Simulation summary

[r2SCAN+U] manganese fluosilicate in P2_1/c, No. 14: cell volume per atom = 12.3 Å3/atom
[DFT-r2SCAN] FeTi3S6 in R-3: cell volume per atom = 17.6 Å3/atom
[DFT-r2SCAN] HfZrPd2 in Amm2: cell volume per atom = 18.7 Å3/atom
[r2SCAN+rVV10] beryllium telluride in P-3m1, No. 164: cell volume per atom = 23.6 Å3/atom
[r2SCAN+rVV10] YbY2Te3 in P-3m1, No. 164: cell volume per atom = 29.2 Å3/atom
[r2SCAN+U] CaMnO(BO3) in Pnma: cell volume per atom = 10.9 Å3/atom
[DFT-r2SCAN] Cu2PdSiS4 in I-42m, No. 121: cell volume per atom = 17.9 Å3/atom
[r2SCAN+rVV10] CrTeS in R-3m: cell volume per atom = 22.1 Å3/atom
[DFT-r2SCAN] CaSnF4 in P4/mmm, No. 123: cell volume per atom = 14.9 Å3/atom
[DFT-r2SCAN] MgTi3Ir4 in R-3m: cell volume per atom = 14.9 Å3/atom
[DFT-r2SCAN] Sc2Mo3Si4 in P2_1/c, No. 14: cell volume per atom = 15.6 Å3/atom
[DFT-r2SCAN] Mg3Pt5 in Cmmm: cell volume per atom = 15.3 Å3/atom
[DFT-r2SCAN] Sc3Zn in Imma: cell volume per atom = 21.4 Å3/atom
[DFT-r2SCAN] Ba5SrCa5 in P-6m2, No. 187: cell volume per atom = 57.9 Å3/atom
[DFT-r2SCAN] Y2VRu3 in P6_3/mmc, No. 194: cell volume per atom = 17.6 Å3/atom
[DFT-r2SCAN] Ti4MnFe3 in P4/mmm, No. 123: cell volume per atom = 12.8 Å3/atom
[DFT-r2SCAN] TaNb6Ni6 in R-3m, No. 166: cell volume per atom = 14.3 Å3/atom
[DFT-r2SCAN] Cu2HfSeS2 in C2/m, No. 12: cell volume per atom = 19.4 Å3/atom
[DFT-r2SCAN] La2Pd6As in C2/m, No. 12: cell volume per atom = 19.1 Å3/atom
[r2SCAN+U] CsAgNpCl6 in Imma, No. 74: cell volume per atom = 35.9 Å3/atom
[DFT-r2SCAN] Ti4C3N in Pm-3m, No. 221: cell volume per atom = 9.9 Å3/atom
[DFT-r2SCAN] Sc2RuAl4Ge2 in I4/mmm, No. 139: cell volume per atom = 17.7 Å3/atom
[DFT-r2SCAN] Tl3Cd2SbO6 in C2/m, No. 12: cell volume per atom = 15.7 Å3/atom
[r2SCAN+U] Sr2Ni3F10 in C2/m, No. 12: cell volume per atom = 12.4 Å3/atom
[DFT-r2SCAN] Zr2Ti2In in I4/mmm, No. 139: cell volume per atom = 20.5 Å3/atom
[DFT-r2SCAN] K(HF)(H2PO4) in P21/c: cell volume per atom = 11.3 Å3/atom [experiment: volume 11.91 Å³/atom (250 K, diffraction)]
[DFT-r2SCAN] Er6Ni2Ga in Immm, No. 71: cell volume per atom = 23.4 Å3/atom
[r2SCAN+rVV10] C4H12O14P2Zn in P-1, No. 2: cell volume per atom = 9.1 Å3/atom [experiment: volume 9.63 Å³/atom (300 K, diffraction)]
[DFT-r2SCAN] Nb2Ru3Al in Cmmm, No. 65: cell volume per atom = 14.9 Å3/atom
[DFT-r2SCAN] Rh5AgZn6 in Immm, No. 71: cell volume per atom = 13.6 Å3/atom
[r2SCAN+rVV10] Cs3Hg2Cl7 in I4/mmm, No. 139: cell volume per atom = 31.9 Å3/atom
[DFT-r2SCAN] Sr2Rh4SnSb3 in P-4m2, No. 115: cell volume per atom = 22.0 Å3/atom